First-principles data

According to hybrid DFT (HSE06), BrCl (P4122, #91) has a calculated minimum direct energy gap of 2.89 eV. At the hybrid DFT (HSE06) level, TlScO2 (R-3m) shows a calculated minimum direct energy gap of 1.73 eV, a calculated band-gap energy (incl. SOC) of 1.30 eV, a theoretical density of 8.01 g/cm³ and an energy relative to competing phases of 123 meV atom⁻¹. At the hybrid DFT (HSE06) level, WSeS (P-3m1, #164) shows a calculated minimum direct energy gap of 2.17 eV. In experiments on WSeS (alloy, P63/mmc), the optical gap is 1.77 eV (1 layer, micro-photoluminescence peak). According to hybrid DFT (HSE06), RbLiWO4 (I-4, #82) has a calculated minimum direct energy gap of 6.51 eV. According to r2SCAN+rVV10, AgZn2InTe4 (I-42m, #121) has a calculated minimum direct energy gap of 1.08 eV. According to hybrid DFT (HSE06), Li2GeS3 (Cc, #9) has a calculated minimum direct energy gap of 3.65 eV. According to hybrid DFT (HSE06), AgCd2AlSe4 (I-42m, #121) has a calculated minimum direct energy gap of 1.85 eV. According to hybrid DFT (HSE06), CaCeV2O8 (I-4m2) has a calculated minimum direct energy gap of 3.30 eV. At the hybrid DFT (HSE06) level, Sr3SiI2 (Immm, #71) shows a calculated minimum direct energy gap of 0.61 eV. According to DFT (r2SCAN), Na2BaOsH6 (F-43m, #216) has a calculated minimum direct energy gap of 2.30 eV. At the DFT (r2SCAN) level, YAgO2 (R-3m) shows a calculated minimum direct energy gap of 3.53 eV. According to HSE06+D3, Si3H2S (C2/m, #12) has a calculated minimum direct energy gap of 1.88 eV, a theoretical density of 1.80 g/cm³ and an energy relative to competing phases of 105 meV atom⁻¹.